Calculated properties

Crystal; Symmetry; Case; expt.; Method; Remark; Result
InGaTe; P3m1; uniaxial strain ∥ [0001]: +2%, transverse dimensions constant; -; r2SCAN+SOC; -; "density of states within about 0.2 eV of the Fermi level 0.308 states/eV per atom; mean Fermi velocity 8.320 10⁵ m/s; energy relative to the unstrained cell 1.858 meV/atom; uniaxial stress, positive in tension 1.009 GPa"
AuAg3; I4/mmm; -2% biaxial strain in the (001) plane; -; MACE-MPA-0 (machine-learned potential); -; volume 18 Å³ per atom
Lu₄Pd₃PtBi₄; P-43m; -; -; GGA-PBEsol; without LO-TO splitting; highest zone-center phonon frequency 152 cm⁻¹
Ga2Al4N3As3; Cm; -; -; HSE; -; formation energy -0.5 eV per atom
NaLiH4O2BrI; Pm; at 8 GPa; -; HSE; -; calculated band gap 5.5 eV
NaLiZnS2; P3m1; -; -; WC; -; formation energy -1.1 eV per atom
ZrTiCuIn; P4mm; -; -; RPA@r2SCAN; doubtful: it includes the strain energy of another functional's geometry; formation energy -0.2 eV per atom
GeSn3; I-42d; -; -; GFN1-xTB (tight binding); -; lowest optical phonon at the zone centre (negative if imaginary) 21.09 cm⁻¹
MoPd₃Se₈; R-3; -; -; r²SCAN; -; bulk modulus 98 GPa
SeOF2; P1; -; -; rVV10; -; calculated smallest direct gap 3.707 eV
EuAgTeF; P4/nmm; -; -; GGA-PBEsol; -; bulk modulus 56 GPa
Ta4Ru3; P6/mmm; -; -; MS-PBEl; -; calculated band gap 0.0 eV
Cd₃Se₂S; Cmc2₁; -; -; PET-OMat-S+D3(BJ) (machine-learned potential); -; volume 27 Å³ per atom
BaCaSr₄In₂O₂; I4/mmm; -; -; r²SCAN; -; "lattice constant a 7.302 Å; lattice constant c 10.50 Å; density 4.683 g/cm³; mean distance to the nearest neighbour 2.782 Å; shortest distance from Sr to its first shell of neighbours 2.587 Å; longest distance from Sr to its first shell of neighbours 2.587 Å"
Y₂W₂S₉; P-1; -; -; PET-OMAD-S (machine-learned potential); -; lowest optical phonon at the zone centre (negative if imaginary) 40.26 cm⁻¹
Zr₃Ti₃Te₄; Amm2; -; -; HSE06+D3(BJ); -; volume 22 Å³ per atom
AuAgCu; Imm2; -; -; r²SCAN; -; "lattice constant b 3.620 Å; lattice constant c 8.950 Å; density 13.14 g/cm³; mean distance to the nearest neighbour 2.699 Å"
Cu₂HgO₄; I4₁/amd; -; -; rVV10; -; calculated band gap 0.4 eV
Pt₂AgCu₅; P4/mmm; -; -; PET-OMat-S (machine-learned potential); -; bulk modulus 157 GPa
Mg₂ZnCdSe₄; Cm; -; -; r²SCAN; -; static dielectric constant 8
Cs2NaLiZn2O4; Cm; -; -; GGA-PBEsol; -; volume 16 Å³ per atom
La₄Al₃GaO₁₂; P-1; -; -; GGA-PBEsol; doubtful; hole mass (harmonic mean over directions) 1.554 m_e
Ti₄SeS; P-6m2; -; -; HSE03; doubtful: the average over energy may be far from the value at the Fermi level itself, and can even change the other way; density of states within about 0.2 eV of the Fermi level 0.497 states/eV per atom
AuCuF6; R-3; +4.5% shear strain between [0001] and [11-20]; -; PET-MAD-S 1.6 (machine-learned potential); without LO-TO splitting; highest zone-center phonon frequency 561 cm⁻¹
InBiSe₂; R3m; -; -; GGA-PBEsol; -; volume 28 Å³ per atom
scheelite-type LuVO4; I41/a; -; LuVO4 (I41/amd): volume = 12.80 Å³/atom (298 K, diffraction); optB86b-vdW; -; volume 11 Å³ per atom
Ga₄BP₄Sb; R3m; pressurized to 3 GPa; -; GGA-PBEsol; without LO-TO splitting; highest zone-center phonon frequency 561 cm⁻¹
Ca₂AgPt₃; R-3m; -; -; HSE; -; volume 19 Å³ per atom
CaAs₂O₆; P-31m; -; -; QSGW; -; calculated band gap 7.6 eV
CrAlH₆; R-3; -; -; r²SCAN; without LO-TO splitting; highest zone-center phonon frequency 2030 cm⁻¹
BaSr₃Mg₂Sb₄; Cm; -; -; GGA-PBEsol; -; lowest optical phonon at the zone centre (negative if imaginary) 54.47 cm⁻¹
SnS₃; P4/mmm; -; -; DFT-LDA; -; volume 19 Å³ per atom